With r²SCAN, we obtain for RuPtAgAl (space group F-43m) a Debye temperature from elastic constants of 300.1 K.

Experimentally, CaPd2P2 (I4/mmm) has a Debye temperature of 278 K (single crystal, calorimetric, relaxation calorimetry). With PET-OMAD-S (machine-learned potential), we obtain for CaPd₂P₂ (space group Fmmm) a Debye temperature from elastic constants of 373.5 K.

With r²SCAN, we obtain for HfWC (space group P3m1) a Debye temperature from elastic constants of 406.9 K.

With PBEsol+D3(BJ), we obtain for Sr₆SnPbO₂ (space group Fm3̄m) a Debye temperature from elastic constants of 311.7 K.

Measurements on BN (wurtzite, P63mc) at ambient pressure find a Debye temperature of 1400 K (300 K). Calculations on w-BN (space group P6₃mc) (P = 2.5 GPa) with GGA-PBEsol yield a Debye temperature from elastic constants of 1913 K.

Calculations on WSiC₂ (space group P4̄m2) with GGA-PBEsol yield a Debye temperature from elastic constants of 435.8 K.

In experiments on GeO2 (P42/mnm), the Debye temperature is 773.3 K (rutile, 293 K, from elastic constants, Hill average of single-crystal elastic constants, ultrasonic pulse). Calculations on rutile GeO₂ with GGA-PBEsol yield a Debye temperature from elastic constants of 729.7 K.

With PET-OMAD-S (machine-learned potential), we obtain for Rb₄BrF₃ (space group Pm3̄m) a Debye temperature from elastic constants of 196.3 K.

With GGA-PBEsol, we obtain for Li4ICl3 (space group Pm-3m) a Debye temperature from elastic constants of 320.9 K.

Calculations on WMo2 (space group I4/mmm) with GGA-PBE yield a Debye temperature from elastic constants of 415.5 K.

In experiments on Pt (Fm-3m), the Debye temperature is 240 K (low-temperature value). With r²SCAN, we obtain for fcc Pt a Debye temperature from elastic constants of 213.0 K.

With GGA-PBEsol, we obtain for YInN2 (space group P-4m2) a Debye temperature from elastic constants of 315.3 K.

Calculations on Ti₂Ag (space group I4/mmm) with GGA-PBEsol yield a Debye temperature from elastic constants of 342.5 K.

With PET-OMAD-S (machine-learned potential), we obtain for Cs3NaI4 (space group Pm-3m) a Debye temperature from elastic constants of 99.02 K.

With GGA-PBEsol, we obtain for MoAlN₂ (space group P3m1) a Debye temperature from elastic constants of 558.4 K.

Measurements on Tc (P63/mmc) find a Debye temperature of 411 K (A3). With GGA-PBEsol, we obtain for hcp Tc (space group P63/mmc) a Debye temperature from elastic constants of 502.0 K.

Experimentally, ZnO (wurtzite, P63mc) at ambient pressure has a Debye temperature of 416 K (calorimetric, low-temperature limit). Calculations on wurtzite ZnO (space group P6₃mc) (P = 2 GPa) with GGA-PBEsol yield a Debye temperature from elastic constants of 378.9 K.

With GGA-PBEsol, we obtain for AlBP₂ (space group P4̄m2) a Debye temperature from elastic constants of 700.6 K.

Experimentally, Ag (Fm-3m) has a Debye temperature of 216 K (290 K, from elastic constants). With GGA-PBEsol, we obtain for 4H-Ag (space group P6₃/mmc) (initial symmetry P63/mmc) a Debye temperature from elastic constants of 234.7 K.

With DFT-LDA, we obtain for Ba₃CdF₈ (space group Pm3̄m) a Debye temperature from elastic constants of 285.5 K.

With GGA-PBEsol, we obtain for Sr₂AsBr (space group R3̄m) a Debye temperature from elastic constants of 217.4 K.

In experiments on BeO (P63mc) at ambient pressure, the Debye temperature is 1173 K (approximate). Calculations on wurtzite BeO (space group P63mc) (at 3 GPa) with GGA-PBEsol yield a Debye temperature from elastic constants of 1245 K.

Calculations on IrCu (space group P4/mmm) with GGA-PBEsol yield a Debye temperature from elastic constants of 318.1 K.

Calculations on InAl2N3 (space group P3m1) with GGA-PBEsol yield a Debye temperature from elastic constants of 607.1 K.

With GGA-PBEsol, we obtain for TaVC (space group P3m1) a Debye temperature from elastic constants of 489.1 K.

Calculations on Ti₂RuCu (space group P4/mmm) with GGA-PBEsol yield a Debye temperature from elastic constants of 408.6 K.

Calculations on ordered In₀.₅Sc₀.₅N (space group P4̄m2) with GGA-PBEsol yield a Debye temperature from elastic constants of 394.6 K.

Experiment gives Ir (Fm-3m) a Debye temperature of 420 K (calorimetric, limit T to 0 K). Calculations on face-centered cubic Ir with r²SCAN yield a Debye temperature from elastic constants of 448.2 K.

With GGA-PBEsol, we obtain for YScAl₂N₄ (space group R3̄m) a Debye temperature from elastic constants of 777.5 K.

With DFT-LDA, we obtain for PbTa₂O₆ (space group P3̄1m) a Debye temperature from elastic constants of 326.0 K.

Calculations on TaW₂ (space group I4/mmm) with DFT-LDA yield a Debye temperature from elastic constants of 351.1 K.

With PET-OMAD-S (machine-learned potential), we obtain for Rb4Br3F (space group Pm-3m) a Debye temperature from elastic constants of 156.0 K.